At the PBE level, LuNiSn4 in Cmmm, No. 65 shows a unit-cell parameter a of 4.389 angstrom, a lattice constant b of 28.29 angstrom and a c of 4.477 angstrom.
According to PBEsol, a two-dimensional crystal of germanium(IV) sulfide has a unit-cell parameter a of 3.461 angstrom, an average distance from each atom to its closest neighbor of 2.242 angstrom, a thickness between the outermost atoms of 2.852 angstrom, a d_min(S–first shell) of 2.242 angstrom and a distance from sulfur to the furthest atom in its first coordination sphere of 2.242 angstrom.
In the lab, Cu2ZnSnS4 (I-4) shows a = 5.42, c = 10.892 Å (tetragonal) and a density of 4.564 g/cm³ (kesterite, 300 K, X-ray). According to PBEsol, copper zinc tin sulfide in I-4, No. 82 has a unit-cell parameter a of 5.382 angstrom, a c of 10.77 angstrom, a mass density of 4.678 g cm⁻³, an average distance from each atom to its closest neighbor of 2.306 angstrom, a d_min(Cu–first shell) of 2.280 angstrom and a distance from copper to the furthest atom in its first coordination sphere of 2.282 angstrom.
At the r²SCAN level, Ti3Mo3Al2C4 in P3m1, No. 156 (at p = 7.5 GPa) shows a unit-cell parameter a of 2.998 angstrom, a c of 18.44 angstrom, a mass density of 6.174 g cm⁻³, an average distance from each atom to its closest neighbor of 2.199 angstrom, a d_min(C–first shell) of 2.057 angstrom and a distance from carbon to the furthest atom in its first coordination sphere of 2.199 angstrom.
At the PBE level, HfZr3O8 in I-42m, No. 121 (-1.6% (110) biaxial strain) shows a unit-cell parameter a of 5.105 angstrom, a c of 10.37 angstrom, a mass density of 7.137 g cm⁻³, an average distance from each atom to its closest neighbor of 2.072 angstrom, a d_min(Hf–first shell) of 2.054 angstrom and a distance from hafnium to the furthest atom in its first coordination sphere of 2.078 angstrom.
At the PBEsol level, Te4Se5 in P1, No. 1 (-0.75% (100) biaxial strain) shows a unit-cell parameter a of 6.906 angstrom, a lattice constant b of 6.830 angstrom, a c of 6.832 angstrom, a mass density of 6.101 g cm⁻³, an average distance from each atom to its closest neighbor of 2.604 angstrom and a d_min(Te–first shell) of 2.662 angstrom.
In experiments on FeWO4 (P2/c), a = 4.742, b = 5.716, c = 4.971 Å (single crystal, 300 K, single-crystal XRD, on the paper's own axes). In experiments on unstrained FeWO4 (ferberite, P2/c), the density is 7.5 g/cm³ (natural mineral). According to PBEsol, ferberite (iron(II) tungstate) in P2/c, No. 13 (under uniaxial strain of +1% in the [001] direction) has a unit-cell parameter a of 4.631 angstrom, a lattice constant b of 5.642 angstrom, a c of 4.979 angstrom, a mass density of 7.753 g cm⁻³, an average distance from each atom to its closest neighbor of 1.898 angstrom and a d_min(W–first shell) of 1.825 angstrom.
According to PBE, In3AlSbP3 in Pmm2, No. 25 has a unit-cell parameter a of 4.268 angstrom, a lattice constant b of 8.458 angstrom, a c of 6.022 angstrom, a mass density of 4.477 g cm⁻³ and an average distance from each atom to its closest neighbor of 2.519 angstrom.
At the PBE level, CoAuSe4 in P21/c, No. 14 (+2% (001) biaxial strain) shows a unit-cell parameter a of 6.637 angstrom, a lattice constant b of 6.134 angstrom, a c of 5.961 angstrom, a mass density of 7.841 g cm⁻³, an average distance from each atom to its closest neighbor of 2.463 angstrom and a d_min(Au–first shell) of 2.570 angstrom.
According to PBEsol, Pt3NiAl4 in R3 (+1.2% biaxial strain in the (0001) plane) has a unit-cell parameter a of 6.888 angstrom, a c of 8.225 angstrom, a mass density of 11.08 g cm⁻³, an average distance from each atom to its closest neighbor of 2.514 angstrom, a d_min(Pt–first shell) of 2.526 angstrom and a distance from platinum to the furthest atom in its first coordination sphere of 3.069 angstrom.
Experimentally, unstrained SiO2 (hexagonal quartz-like) has a density of 2.65 g/cm³. According to PBE, silicon dioxide in Pna21, No. 33 (under uniaxial strain of +1.5% in the [001] direction) has a unit-cell parameter a of 5.126 angstrom, a lattice constant b of 7.135 angstrom, a c of 5.173 angstrom, a mass density of 2.109 g cm⁻³, an average distance from each atom to its closest neighbor of 1.625 angstrom and a d_min(O–first shell) of 1.624 angstrom.
At the PBE+U level, Sr3B2V3O12 in P-62m, No. 189 shows a unit-cell parameter a of 8.749 angstrom and a c of 3.713 angstrom.